Calculated properties

Hf5CPN3 [Cm]; DFT (PBE); density of states within about 0.4 eV of the Fermi level 0.308 states/eV per atom; energy of mixing from Hf5CN4 and Hf5CP4 in the I4/m structure 169.6 meV/atom
Ba2FeTaO6 [P4/mmm, #123], N incorporated on the O sublattice (next to 1 Ta), dopant: N, 16.7%; HSE06 hybrid DFT; net spin moment of the cell 4 μB; largest spin moment on one atom 3.545 μB
α-GeS, sheet, number of layers: 2; HSE06@PBE; electron affinity 3.20 eV; vs lab value: GeS (Pnma): electron affinity 4.11 eV (photoemission ionisation energy minus band gap)
CrB, (001) film, ~9 Å thick; r2SCAN meta-GGA (remark: doubtful); work function 4.91 eV
(110) rock-salt LaTe surface [Fm-3m, #225], 13.6-Å-thick slab; r2SCAN meta-GGA; work function 2.66 eV
(110) chalcopyrite MgSiAs2 surface [I-42d, #122], 10.5-Å-thick slab; r2SCAN meta-GGA; computed smallest direct gap 1.165 eV; vs lab value: bulk MgSiAs2 (I-42d): optical gap 1.83 eV (at an unstated temperature)
Y2TaNbO8 [P1, #1]; DFT (PBE) (remark: doubtful: it includes the strain energy of another functional's geometry); formation energy -3.13 eV/atom
GeTi2SnO8 [R3m, #160]; rigid-ion Morse (force field) (remark: doubtful: the cell and its end members may not have kept one structure); energy of mixing from GeTi3O8 and GeSn3O8 in the R3m structure 10.34 meV/atom
rock-salt ScN [Fm-3m, #225]; HSE06 hybrid DFT; computed band gap 0.93 eV; vs lab value: band gap 0.9 eV
CdSnSb2 [R3m, #160], In incorporated on the Cd sublattice, 1/7 substitution; DFT (PBEsol); density of states within about 0.4 eV of the Fermi level 0.226 states/eV per atom
CsRbSnClI5 [Imm2, #44]; r2SCAN meta-GGA; highest zone-centre vibration of the computed cell 263.3 cm⁻¹
SnSi2Ge3 [Cm, #8], Sb incorporated on the Ge sublattice (next to 2 Si and 2 Sn), doped at 1 in 15, biaxially strained by +2.4% in the (001) plane; PET-OMat-S (machine-learned potential); substitution energy 0.42 eV
(100) SrAuSi3 surface [I4mm, #107], 8.9-Å-thick slab; SevenNet-l3i5 (machine-learned potential); surface energy 0.49 J/m2
AlGa7N8 [P3m1]; DFT (PBE) (remark: doubtful: it includes the strain energy of another functional's geometry); formation energy -0.70 eV/atom
CoFe, (110) film, ≈12 Å thick, Fe → Ru substitution at the outermost Fe sites; DFT (PBEsol); density of states at the Fermi level 0.809 states/eV per atom; spin polarisation near the Fermi level -40.10 %; largest spin moment on one atom 2.815 μB
FeCo2Si [Fm-3m]; r2SCAN meta-GGA (remark: doubtful); density of states within about 0.2 eV of the Fermi level 0.194 states/eV per atom; spin polarisation near the Fermi level 45.72 %
BaSr3Mg2P3Cl3 [Cm, #8]; DFT (PBE) (remark: doubtful: it includes the strain energy of another functional's geometry); energy of mixing from Ba4Mg2P3Cl3 and Sr4Mg2P3Cl3 in the C2/m structure -9.263 meV/atom
CoZnSiO4 [Imma, #74], neutral antisite Co on the Si sublattice, 28 atoms per supercell; DFT (PBEsol) (remark: doubtful); net spin moment of the cell 0.001 μB; largest spin moment on one atom 2.544 μB
Si3CGe2 [P3m1]; DFT-LDA; density of states within about 0.2 eV of the Fermi level 0.140 states/eV per atom
Ir4In5Ga3 [P-43m], Ge substituting for Ga, 1 in 6; r2SCAN meta-GGA; density of states within about 0.4 eV of the Fermi level 0.439 states/eV per atom
In4Ga2Al3Sb3As6 [Cm]; DFT (PBEsol); volume 27.1 Å³/atom
ScCu2GaO4 [P-3m1], (11-20) surface, 4.6 Å film; r2SCAN meta-GGA; mean distance to the nearest neighbour 1.851 Å; distance between the film's outermost nuclei 3.078 Å; shortest distance between two atoms 1.806 Å
PdNi5 [C2/m, #12]; DFT (PBEsol); lattice constant a 8.288 Å; lattice constant b 2.538 Å; lattice constant c 7.017 Å; density 9.901 g/cm³; mean distance to the nearest neighbour 2.444 Å; β of the conventional cell 114.7 °
(010) CrB-type ZrSi surface, 19.9-Å-thick slab; DFT (PBE); surface energy 2.00 J/m2